{"formula": "AgCd₂InO₄", "sg": "I-42m, tetragonal", "xc": "DFT (r2SCAN)", "remark": "without LO-TO splitting", "top zone-centre optical mode [1/cm]": 570}
{"formula": "ordered GaP₀.₂As₀.₆Sb₀.₂", "sg": "R3m, rhombohedral", "case": "+0.75% uniaxial strain parallel to [11-20]", "xc": "DFT-PBEsol", "remark": "without LO-TO splitting", "top zone-centre optical mode [1/cm]": 347}
{"formula": "Cd2Al", "sg": "Cmmm", "case": "on the lattice of Zn2Al", "xc": "DFT-PBEsol", "remark": "without LO-TO splitting", "top zone-centre optical mode [1/cm]": 328}
{"formula": "NbMoCN", "sg": "R3m", "case": "at 2.5 GPa", "xc": "DFT-PBEsol", "remark": "without LO-TO splitting", "top zone-centre optical mode [1/cm]": 721}
{"formula": "InAl4P3Bi2", "sg": "R3m", "xc": "DFT (r2SCAN)", "remark": "without LO-TO splitting", "top zone-centre optical mode [1/cm]": 442}
{"formula": "CuV2O6", "sg": "P-1", "xc": "hybrid DFT (HSE06)", "remark": "without LO-TO splitting", "top zone-centre optical mode [1/cm]": 1041}
{"formula": "Mg₂Pb₃S₃Se₂", "sg": "R-3m, rhombohedral", "case": "ε_biax = +2% in the (10-10) plane", "xc": "DFT-PBEsol", "remark": "without LO-TO splitting", "top zone-centre optical mode [1/cm]": 292}
{"formula": "Na₂MoOF₅", "sg": "I4mm, tetragonal", "xc": "hybrid DFT (HSE06)", "remark": "without LO-TO splitting", "top zone-centre optical mode [1/cm]": 1000}
{"formula": "CsTlTiCl5Br", "sg": "Imm2", "xc": "hybrid DFT (HSE06)", "remark": "without LO-TO splitting", "top zone-centre optical mode [1/cm]": 332}
{"formula": "RuGa₂", "sg": "Fddd, orthorhombic", "case": "ε_biax = +1% in the (100) plane", "xc": "DFT (r2SCAN)", "remark": "without LO-TO splitting", "top zone-centre optical mode [1/cm]": 283}
{"formula": "ZnSbSe", "sg": "Pmn21", "xc": "DFT-PBEsol", "remark": "without LO-TO splitting", "top zone-centre optical mode [1/cm]": 203}
{"formula": "MnCo₂Pb₃", "sg": "Cmmm, orthorhombic", "case": "lattice fixed to that of MnCo₂Sn₃", "xc": "DFT (r2SCAN)", "remark": "without LO-TO splitting", "top zone-centre optical mode [1/cm]": 262}
{"formula": "Bi₂Se₃", "sg": "R-3c, rhombohedral", "case": "lattice fixed to that of Bi₂S₃", "observed": "unstrained Bi2Se3 (R-3m): highest zone-centre phonon = 174.5 cm⁻¹ (single crystal, Raman scattering)", "xc": "DFT (r2SCAN)", "remark": "without LO-TO splitting", "top zone-centre optical mode [1/cm]": 207}
{"formula": "rhombohedral BaTiO3", "sg": "R3m", "observed": "highest zone-centre phonon = 522 cm⁻¹ (single crystal, Raman scattering)", "xc": "DFT-PBEsol", "remark": "without LO-TO splitting", "top zone-centre optical mode [1/cm]": 512}
{"formula": "ordered EuRh₂As₀.₅P₁.₅", "sg": "Amm2, orthorhombic", "xc": "DFT-PBEsol", "remark": "without LO-TO splitting", "top zone-centre optical mode [1/cm]": 366}
{"formula": "ordered ZnS₀.₆Se₀.₂Te₀.₂", "sg": "Imm2, orthorhombic", "xc": "Stillinger-Weber (force field)", "remark": "without LO-TO splitting", "top zone-centre optical mode [1/cm]": 446}